DFT-PBE predicts that the (001) surface plane of cubic HgGa (space group P213) (11.4-Å-thick slab) has an E_vac − E_F of 4.2 eV.
DFT-r2SCAN predicts that the (100) surface plane of monoclinic Al3Cu4 (space group C2/m) (12.7-Å-thick slab) has an E_vac − E_F of 4.4 eV.
In the lab, CuO (C2/c) shows a work function of 5.34 eV (photoelectric threshold of semiconductor, surface possibly not fully clean). DFT-r2SCAN gives the (101) surface plane of tetragonal CuO (space group P42/mmc) (10.3-Å-thick slab) an E_vac − E_F of 5.6 eV.
DFT-PBEsol gives the (11-20) surface of CSi3 (space group R3m) (8.3 Å film) an E_vac − E_F of 4.7 eV.
RPBE predicts that the (0001) surface plane of Ni3Sn-type Mg0.75Cd0.25 (10.2-Å-thick slab) has an E_vac − E_F of 3.3 eV.
MS2 predicts that a (001) film of InAs (about 14 Å thick) has an E_vac − E_F of 4.7 eV.
revPBE+D3(BJ) gives the (010) surface of Ba2Bi3 (space group Immm) (7.8 Å film) an E_vac − E_F of 3.8 eV.
DFT-PBE predicts that a slab cut parallel to the (111) plane of Be2B (approximately 11 Å thick) has an E_vac − E_F of 4.5 eV.
DFT-PBE gives the (010) surface plane of monoclinic PbAu2BaO4 (space group C2/m) (5.7-Å-thick slab) an E_vac − E_F of 4.6 eV.
DFT-PBEsol gives the (100) surface plane of tetragonal MoTiN (space group I-4m2) (4.2-Å-thick slab) an E_vac − E_F of 3.8 eV.
vdW-DF-C09 gives the (110) surface of NbP (space group I41md) (7.0 Å film) an E_vac − E_F of 3.9 eV.
PBE+D3(BJ) predicts that a nanosheet of monoclinic SnZrS2Se2 (space group P2/m) (1 ML) (remark: doubtful) has an E_vac − E_F of 6.1 eV.
DFT-PBE gives the (100) surface plane of tetragonal CuCoV (space group I4mm) (7.5-Å-thick slab) an E_vac − E_F of 4.2 eV.
DFT-PBEsol gives the (010) surface plane of orthorhombic PtZrSi2 (space group Pmc21) (6.9-Å-thick slab) an E_vac − E_F of 3.1 eV.
DFT-PBE predicts that the (10-10) surface plane of hexagonal NbTa2N3 (space group P-62c) (9.1-Å-thick slab) has an E_vac − E_F of 4.5 eV.
DFT (LDA) gives the (11-20) surface plane of trigonal Sn2AuPd (space group P-3m1) (6.2-Å-thick slab) an E_vac − E_F of 4.5 eV.
Measurements on HfB2 (P6/mmm) find a work function of 3.85 eV. r2SCAN+rVV10 predicts that the (11-20) surface plane of AlB2-type HfB2 (space group P6/mmm) (9.4-Å-thick slab) has an E_vac − E_F of 4.4 eV.
DFT-PBE predicts that the (110) surface plane of tetragonal Ti2Zr2HfN5 (space group I4/mmm) (6.7-Å-thick slab) has an E_vac − E_F of 2.5 eV.
DFT-r2SCAN gives the (010) surface plane of orthorhombic Sn8CuAu (space group C222) (6.1-Å-thick slab) an E_vac − E_F of 3.8 eV.
DFT-PBE gives the (001) surface plane of monoclinic NiRuGeSi (space group P21) (14.3-Å-thick slab) an E_vac − E_F of 4.6 eV.
Experimentally, the (110) surface of Fe (Im-3m) has a work function of 5.05 eV (bcc, single crystal, (110) face). DFT-PBE gives the (110) surface plane of bcc Fe (space group Im-3m) (8.0-Å-thick slab) an E_vac − E_F of 4.9 eV.
DFT-r2SCAN gives the (110) surface plane of tetragonal AlRu2Ta (space group P4/mmm) (8.7-Å-thick slab) an E_vac − E_F of 4.7 eV.
DFT-PBE predicts that the (11-20) surface plane of hexagonal W2TaN3 (space group P-6m2) (5.8-Å-thick slab) has an E_vac − E_F of 4.5 eV.
PW91 predicts that Bi substituting for Zr (site 1 of 2) in a sheet of Zr2N2ClBr (1 in 8) (remark: doubtful) has an E_vac − E_F of 6.6 eV.
DFT-PBE predicts that the (010) surface plane of orthorhombic Zr4CN (space group Cmmm) (7.7-Å-thick slab) has an E_vac − E_F of 3.1 eV.
In the lab, NiSi (Pnma) shows a work function of 4.82 eV. AM05 predicts that the (001) surface plane of MnP-type NiSi (space group Pnma) (11.2-Å-thick slab) has an E_vac − E_F of 4.3 eV.
DFT-PBEsol predicts that the (11-20) surface of TiTaC (space group R3m) (7.7 Å film) has an E_vac − E_F of 3.4 eV.
Measurements on the (110) surface of Mo (Im-3m) find a work function of 4.95 eV ((110) face). optB86b-vdW predicts that the (110) surface plane of body-centered cubic Mo (20.1-Å-thick slab) has an E_vac − E_F of 4.8 eV.
optB88-vdW predicts that a nanosheet of orthorhombic TiPBr (space group Pmmn) (2-layer) has an E_vac − E_F of 5.7 eV.
WC gives a slab cut parallel to the (001) plane of Ta2HfC3 (slab thickness ca. 10 Å, Miller indices {110} referred to the underlying cubic lattice) an E_vac − E_F of 4.4 eV.
DFT-PBE gives the (100) surface plane of monoclinic NbTiGeSi3 (space group C2) (4.2-Å-thick slab) an E_vac − E_F of 4.5 eV.
DFT-PBE gives the (110) surface of IrCoNiCu (space group Pmm2) (8.5 Å film) an E_vac − E_F of 5.1 eV.